GeS2Sn (Amm2) was studied in rVV10, where its electron band mass equals 0.22 m_e. Within LDA, ScAuGe (F-43m) is found to have an average volume per atom of 19.4 Å³ per atom. When ScAuGe (P63mc) is measured, the volume is 18.34 Å³/atom (diffraction).